{"compound": "TaMn4Ru", "space_group": "F-43m, cubic", "method": "r2SCAN+rVV10", "electronic DOS in a window of about ±0.2 eV centered on the Fermi energy [states/eV per atom]": 0.875}
{"compound": "Ni6FeSb", "space_group": "Cmmm, orthorhombic", "method": "PBEsol+DMFT", "calculated energy band gap [eV]": 0.00}
{"compound": "Rh4NiPtAl6", "space_group": "I4/mmm", "method": "PBEsol", "atomic volume [A^3/atom]": 13.1}
{"compound": "chromium silicon telluride", "space_group": "R-3, rhombohedral", "system": "uniaxially strained by +1.6% along [1-100]", "method": "HSE06+D3(BJ)", "maximum local spin moment [μ_B]": 3.371, "measured": "unstrained CrSiTe3 (layered rhombohedral, R-3): ordered moment 2.86 μB (single crystal, for Cr, 2 K, dc magnetization)"}
{"compound": "AgCu2AlO4", "space_group": "I-42m", "method": "rVV10", "electronic DOS in a window of about ±0.2 eV centered on the Fermi energy [states/eV per atom]": 0.316, "degree of spin polarisation around EF [%]": -32.09, "maximum local spin moment [μ_B]": 0.593}
{"compound": "GaAlBP3", "space_group": "P3m1, trigonal", "method": "LDA", "remark": "without LO-TO splitting", "highest phonon wavenumber at q = 0 (without LO–TO splitting) [cm⁻¹]": 713}
{"compound": "Pt4SO3", "space_group": "I-42m", "method": "r2SCAN", "calculated energy band gap [eV]": 0.00}
{"compound": "Ca4CoCuAg2N2", "space_group": "I4/mmm, tetragonal", "method": "HSE06", "remark": "without LO-TO splitting", "highest phonon wavenumber at q = 0 (without LO–TO splitting) [cm⁻¹]": 690}